{"formula": "ZnRh2Ca2", "sg": "C2/c, #15", "xc": "r2SCAN meta-GGA", "theoretical bandgap [eV]": 0.00}
{"formula": "Ti3O5F", "sg": "P4/mmm, #123", "xc": "DFT (PBEsol)", "theoretical bandgap [eV]": 0.00}
{"formula": "Li4H3F", "sg": "P3m1", "xc": "DD-r2SCANH", "theoretical bandgap [eV]": 7.36}
{"formula": "CdPbCl4", "sg": "I41/a, #88", "xc": "G0W0 with spin-orbit coupling", "theoretical bandgap [eV]": 5.48}
{"formula": "BaCaAs2O7", "sg": "P21/c", "xc": "HSE06 hybrid DFT", "theoretical bandgap [eV]": 5.82}
{"formula": "wurtzite zinc telluride", "xc": "GW (G₀W₀@r2SCAN)", "theoretical bandgap [eV]": 2.55, "lab value": "ZnTe (P63mc): band gap = 2.3 eV (nanostructure, micro-photoluminescence of single nanowires at room temperature)"}
{"formula": "Ga6P5SCl", "sg": "Pmn21", "xc": "HSE06 hybrid DFT", "theoretical bandgap [eV]": 2.37}
{"formula": "CH5B5", "sg": "P-1, #2", "xc": "HSE06 hybrid DFT", "theoretical bandgap [eV]": 6.88}